Task: estimate the r2SCAN result for HfN [No. 221].
Answer: net magnetic moment 0.10 μB per atom

Task: estimate the r2SCAN result for Pb5Ge3O11 [No. 174].
Answer: density 7.32 g/cm³, energy above competing phases 1 meV/atom and cohesive energy 4.56 eV/atom
In the lab, Pb5Ge3O11 (hexagonal) shows a density of 7.29 g/cm³ (single crystal, 293 K).

Q: What does r2SCAN+D4 give for Bi2Ge2Te5 [No. 12]?
A: The formation energy is -0.14 eV per atom.
When Bi2Ge2Te5 (P-3m1) is measured, the formation enthalpy is -210 kJ/mol (powder, 298 K, EMF of concentration cells).

Q: What does r2SCAN give for CsKCdO2 [No. 14]?
A: The formation energy is -1.27 eV per atom.